| compound | symmetry | method | volume per atom [Å^3/atom] | measured |
|---|---|---|---|---|
| In2Ga2TeS5 | Cm | r2SCAN+D3(BJ) | 24 | - |
| schreibersite (NiFe2P) | - | PET-OMat-S (machine-learned potential) | 11 | - |
| V5TiS6 | P-31m | PET-OMat-S (machine-learned potential) | 14 | - |
| Mo2W3Nb | P4/mmm | PET-OMat-S (machine-learned potential) | 16 | - |
| Sc8Au6InSn | C2/m | DFT (PBEsol) | 20 | - |
| RuSr3Sb2O6 | P-3m1 | MACE-MPA-0 (machine-learned potential) | 16 | - |
| Mg2SrAs2 | P-3m1 | r2SCAN meta-GGA | 25 | - |
| ordered Ge0.5Si0.5O2 | Pc | MACE-MPA-0 (machine-learned potential) | 16 | - |
| ZrTi3PdAu | I4/mmm | r2SCAN+SOC | 17 | - |
| SnO2 | P-3m1 | r2SCAN+D3(BJ) | 13 | SnO2 (P42/mnm): volume 11.91 Å³/atom (diffraction) |
| HgCu2SiTe2S2 | Fmm2 | PET-OMAD-S (machine-learned potential) | 23 | - |
| CaSr4Ba | Amm2 | HSE06 hybrid DFT | 57 | - |